Simulation summary

[PBEsol0] PbHfN2 in Ima2: calculated band-gap energy = 3.56 eV
[PBE] FeMnB2 in Pmn21: ρ = 6.738 g cm⁻³, mean nearest-neighbour distance = 1.976 Å, a = 2.967 Å, lattice constant b = 5.406 Å, c-axis lattice parameter = 4.069 Å, mean separation ⟨d⟩ between manganese and its 7 closest neighbors = 2.166 Å
[MACE-MPA-0 (machine-learned potential)] BaHfO6SnSr in P4mm, periodic 1/1 multilayer: elastic Debye temperature θD = 481.1 K
[AM05] ordered SrSe0.5S0.5 in P4/mmm, periodic 1/1 multilayer: orientationally averaged effective hole mass (harmonic average) = 0.456 m_e
[r2SCAN+D3(BJ)] chalcopyrite silver gallium diselenide: atomic volume = 24.4 Å^3/atom [observed: volume = 24.42 Å³/atom (diffraction)]
[PBEsol] TiW2 in Fmmm: formation energy per atom = -0.03 eV per atom
[LDA] SnSeTe, sheet, two layers, parallel, Te over Se (remark: doubtful): E_vac − EF = 5.57 eV
[r2SCAN+rVV10] SbScSeTe2, isolated sheet (remark: doubtful): VBM depth below vacuum = 6.00 eV
[PBE] cubic lanthanum titanium trioxide: N(E) within ~0.4 eV of EF = 0.443 states/eV per atom
[PBEsol] CHf2NTi2 in P2, periodic 2/2 multilayer: N(E) within ~0.4 eV of EF = 0.542 states/eV per atom
[vdW-DF-C09] BiSbSe3, sheet, two layers, turned 180°, Se over a deeper Se (remark: doubtful): VBM depth below vacuum = 5.41 eV
[PET-OMat-S (machine-learned potential)] Ti2FeNiSn2 in P-4m2, 2 + 2 superlattice: formation energy per atom = -0.32 eV per atom
[MACE-MPA-0 (machine-learned potential)] CoHfPZr in Pm, periodic 1/1 multilayer: atomic volume = 16.3 Å^3/atom
[LDA] Sc2SeTe2, sheet, two layers, turned 180°, Te over Se (remark: doubtful): E_vac − E_CBM = 5.27 eV
[HSE06@PBE] ordered GaSe0.5S0.5, isolated sheet, two monolayers in the same orientation, sulfur above selenium (remark: doubtful): E_vac − E_CBM = 3.34 eV
[MS2] Ti2CoCu in P4/nmm (remark: doubtful: it includes the strain energy of another functional's geometry): formation energy per atom = -0.21 eV per atom